## FeCoNi (I4mm)
DFT-PBEsol results
magnetization M: 1.64 μB per atom
expt.: Fe0.333Co0.333Ni0.333 (alloy, Fm-3m): saturation moment per atom 1.702 μB (5 K, SQUID magnetometry)

## Gd2Pt2Cd (P4/mbm)
PBE+U results
magnetization M: 2.96 μB per atom